Computed values

1. Ga2In2Se3Te (P1), with +1% equibiaxial strain parallel to (100) in the ordered crystal's frame: r²SCAN+rVV10 calculated widest gap near the Fermi level 0.581 eV, calculated gap between filled and empty levels 0.581 eV
2. ZnO (zinc oxide), (10-10) surface, 8.4 Å thick film: PW91 ionization potential 6.0 eV [lab value: ionisation energy 7.82 eV ((10-10) face)]
3. ordered Mo0.5W0.5Te2 (C2/m), ultrathin sheet, 2-layer-thick film: rVV10 ionization potential 4.9 eV
4. GeBiScTe4, ultrathin sheet: WC (remark: doubtful) ionization potential 5.7 eV